compound; symmetry; system; experiment; theory; result
defect chalcopyrite cadmium aluminum sulfide; -; -; volume 22.82 Å³/atom (diffraction); HSE06; volume 23.1 Å³ per atom
tetragonal RbAgHgTe₂; I4̄m2; -; -; DD-r²SCANH with spin-orbit coupling; calculated band gap 0.90 eV
hexagonal CaNi₄B; P6/mmm; -; volume 12.68 Å³/atom (diffraction); GGA-PBE; volume 12.6 Å³ per atom
monoclinic Rb₂KTaSe₄; C2/c; -; -; r²SCAN; energy of formation -1.31 eV per atom
triclinic YCu₅S₄; P1̄; no spin; -; GGA-PBE; energy of formation -0.63 eV per atom
triclinic Cr₃S₂Cl₂; P1̄; -; -; r²SCAN+rVV10; "density 3.65 g/cm³; cohesive energy 3.97 eV/atom"
ScNi4As2; P42/mnm; -; -; r²SCAN; calculated band gap 0.00 eV
cubic MgAu₃; Pm3̄m; -; -; r²SCAN; net moment 0.00 μB per atom